Task: estimate the PBE result for hexagonal titanium diboride.
Answer: DOS within ~0.2 eV of E_F 0.130 states/eV per atom, direction-averaged Drude plasma frequency 3.582 eV, Drude plasma frequency for light polarized in the basal plane 3.678 eV, orientationally averaged ρλ figure of merit 22.85 10⁻¹⁶ Ω m², bulk resistivity × MFP, basal plane 21.05 10⁻¹⁶ Ω m² and ρ_0λ along c 27.57 10⁻¹⁶ Ω m²

Q: What does PBEsol give for ZrC2 in P6/mmm?
A: The DOS within ~0.2 eV of E_F is 0.290 states/eV per atom and the mean Fermi velocity ⟨v_F⟩ is 8.575 10⁵ m/s.

Task: estimate the r2SCAN result for VZrTiN3 in I4mm (on the lattice of HfZrTiN3).
Answer: DOS within ~0.2 eV of E_F 0.479 states/eV per atom, spin polarization around the Fermi energy 34.96 % and maximum site-projected spin moment 1.960 μB

Q: What does WC give for TiZrHf₂N₄ in I-4m2?
A: The DOS within ~0.2 eV of E_F is 0.348 states/eV per atom.

Q: What does revPBE give for NiRuHfSi₂ in I-4m2?
A: The DOS within ~0.2 eV of E_F is 0.482 states/eV per atom.

Q: What does rVV10 give for Ba2N in R-3m?
A: The DOS within ~0.2 eV of E_F is 0.657 states/eV per atom and the mean Fermi velocity ⟨v_F⟩ is 2.772 10⁵ m/s.

Task: estimate the r2SCAN result for Ag3Sb in P-3m1.
Answer: DOS within ~0.2 eV of E_F 0.300 states/eV per atom

Task: estimate the PBEsol result for ε-tantalum nitride in P-62m (+1.5% shear strain between [11-20] and [1-100]).
Answer: DOS within ~0.2 eV of E_F 0.096 states/eV per atom, direction-averaged Drude plasma frequency 3.252 eV, orientationally averaged ρλ figure of merit 34.59 10⁻¹⁶ Ω m², E_strain 1.321 meV atom⁻¹ and shear stress 2.514 GPa

Task: estimate the LDA result for Ti in Fm-3m (-0.8% biaxial strain in the (111) plane).
Answer: DOS within ~0.2 eV of E_F 1.651 states/eV per atom, mean Fermi velocity ⟨v_F⟩ 3.624 10⁵ m/s, direction-averaged Drude plasma frequency 6.176 eV, Drude plasma frequency for light polarized in the basal plane 6.160 eV, c-axis unscreened plasma energy 6.207 eV and orientationally averaged ρλ figure of merit 5.106 10⁻¹⁶ Ω m²
Measurements on unstrained Ti (P63/mmc) find a plasma energy of 2.52 eV (Drude fit by eye to infrared optical constants).

Task: estimate the PBEsol result for rocksalt zirconium nitride in Fm-3m.
Answer: DOS within ~0.2 eV of E_F 0.326 states/eV per atom, mean Fermi velocity ⟨v_F⟩ 10.38 10⁵ m/s, direction-averaged Drude plasma frequency 8.936 eV and orientationally averaged ρλ figure of merit 6.548 10⁻¹⁶ Ω m²
In experiments on ZrN (Fm-3m), the plasma energy is 8.08 eV (film, Drude-Lorentz fit to a published dielectric function).

Task: estimate the PBEsol result for RhPtCuAl3 in P4mm.
Answer: DOS within ~0.2 eV of E_F 0.356 states/eV per atom, direction-averaged Drude plasma frequency 5.025 eV, Drude plasma frequency for light polarized in the basal plane 5.361 eV, c-axis unscreened plasma energy 4.274 eV, orientationally averaged ρλ figure of merit 12.37 10⁻¹⁶ Ω m² and bulk resistivity × MFP, basal plane 10.96 10⁻¹⁶ Ω m²

Task: estimate the LDA result for LiRuAl2 in Fm-3m.
Answer: DOS within ~0.2 eV of E_F 0.371 states/eV per atom, mean Fermi velocity ⟨v_F⟩ 7.490 10⁵ m/s, Hill shear modulus 67.11 GPa, VRH Young's modulus 173.4 GPa, C11 181.4 GPa and C12 117.9 GPa

Task: estimate the optB86b-vdW result for Ir₂Sr in Fd-3m.
Answer: DOS within ~0.2 eV of E_F 1.053 states/eV per atom

Q: What does TPSS give for rock-salt ScS in Fm-3m?
A: The DOS within ~0.2 eV of E_F is 0.521 states/eV per atom and the mean Fermi velocity ⟨v_F⟩ is 7.380 10⁵ m/s.

Q: What does PBEsol give for WAs2 in C2/m?
A: The DOS within ~0.2 eV of E_F is 0.391 states/eV per atom, the Hill shear modulus is 95.15 GPa, the VRH Young's modulus is 239.4 GPa, the Voigt-Reuss-Hill Poisson ratio ν_VRH is 0.258, the longitudinal sound velocity v_l (polycrystalline) is 5.140 km s⁻¹ and the shear sound speed (polycrystalline) is 2.936 km s⁻¹.

Q: What does WC+SOC give for gray tin (tin)?
A: The DOS within ~0.2 eV of E_F is 0.080 states/eV per atom.

Q: What does PBE give for hexagonal close-packed yttrium (at 4 GPa)?
A: The DOS within ~0.2 eV of E_F is 1.915 states/eV per atom and the mean Fermi velocity ⟨v_F⟩ is 2.600 10⁵ m/s.

Task: estimate the vdW-DF-cx result for W₂VTa in P4/mmm.
Answer: DOS within ~0.2 eV of E_F 0.751 states/eV per atom and mean Fermi velocity ⟨v_F⟩ 5.915 10⁵ m/s

Task: estimate the rev-vdW-DF2 result for CuTi in P4/nmm (on the lattice of TiAu).
Answer: DOS within ~0.2 eV of E_F 0.701 states/eV per atom and mean Fermi velocity ⟨v_F⟩ 3.187 10⁵ m/s

Q: What does r2SCAN+SOC give for Ru₃Ta₂Ti in P4/mmm?
A: The DOS within ~0.2 eV of E_F is 0.857 states/eV per atom.

Task: estimate the rev-vdW-DF2 result for hexagonal niobium diboride (+1% uniaxial strain along [0001]).
Answer: DOS within ~0.2 eV of E_F 0.355 states/eV per atom, mean Fermi velocity ⟨v_F⟩ 8.121 10⁵ m/s, E_strain 0.983 meV atom⁻¹ and uniaxial stress σ (positive in tension) 3.088 GPa

Task: estimate the PBEsol result for AlB2-type tantalum diboride in P6/mmm (at 2 GPa).
Answer: DOS within ~0.2 eV of E_F 0.319 states/eV per atom, mean Fermi velocity ⟨v_F⟩ 8.963 10⁵ m/s, direction-averaged Drude plasma frequency 9.280 eV, Drude plasma frequency for light polarized in the basal plane 9.165 eV, c-axis unscreened plasma energy 9.504 eV and orientationally averaged ρλ figure of merit 5.665 10⁻¹⁶ Ω m²

Q: What does PBE give for L12 AlZr₃ (at 2 GPa)?
A: The DOS within ~0.2 eV of E_F is 0.735 states/eV per atom and the mean Fermi velocity ⟨v_F⟩ is 3.304 10⁵ m/s.

Task: estimate the r2SCAN result for B2 nickel monoaluminide (at 5 GPa).
Answer: DOS within ~0.2 eV of E_F 0.390 states/eV per atom and mean Fermi velocity ⟨v_F⟩ 7.661 10⁵ m/s

Task: estimate the r2SCAN result for TiHfC₂ in I4₁/amd.
Answer: DOS within ~0.2 eV of E_F 0.124 states/eV per atom, Hill shear modulus 185.9 GPa, VRH Young's modulus 446.5 GPa, C11 508.0 GPa, C12 114.2 GPa and C13 120.6 GPa

Q: What does r2SCAN give for NbTaZr₂N₄ in P-6m2?
A: The DOS within ~0.2 eV of E_F is 0.382 states/eV per atom, the Hill shear modulus is 171.0 GPa, the VRH Young's modulus is 430.6 GPa, the C11 is 552.9 GPa, the C12 is 181.6 GPa and the C13 is 152.6 GPa.

Task: estimate the r2SCAN result for Pd in Fm-3m (at 5 GPa).
Answer: DOS within ~0.2 eV of E_F 2.004 states/eV per atom, mean Fermi velocity ⟨v_F⟩ 2.974 10⁵ m/s, direction-averaged Drude plasma frequency 7.481 eV and orientationally averaged ρλ figure of merit 4.372 10⁻¹⁶ Ω m²
Experimentally, Pd (Fm-3m) at ambient pressure has a plasma energy of 6.5 eV (crystalline, Drude range up to 0.16 eV, damping 0.16 eV, optical).

Q: What does LAK give for Ta₂Si (ditantalum silicide) in I4/mcm?
A: The DOS within ~0.2 eV of E_F is 0.466 states/eV per atom.

Task: estimate the PBE result for MoWC in I-4m2.
Answer: DOS within ~0.2 eV of E_F 0.427 states/eV per atom

Q: What does LDA give for C15 Laves phase Rh₂Ba?
A: The DOS within ~0.2 eV of E_F is 1.292 states/eV per atom and the maximum site-projected spin moment is 0.000 μB.

Q: What does PBEsol give for rock-salt HfC in Fm-3m?
A: The DOS within ~0.2 eV of E_F is 0.145 states/eV per atom, the direction-averaged Drude plasma frequency is 3.549 eV and the orientationally averaged ρλ figure of merit is 27.07 10⁻¹⁶ Ω m².

Q: What does TPSS give for VTaC in P3m1?
A: The DOS within ~0.2 eV of E_F is 0.363 states/eV per atom and the mean Fermi velocity ⟨v_F⟩ is 2.686 10⁵ m/s.